First-principles data

Crystal & Symmetry & Functional & Result & experiment \\
\hline
cubic titanium tetrabromide & - & GGA-PBEsol & mean atomic volume 37.0 Å³/atom & volume 35.67 Å³/atom (diffraction) \\
orthorhombic FeLa4S10Sb2 & Pbcm, #57 & PBE+D3 & enthalpy of formation -1.51 eV per atom & - \\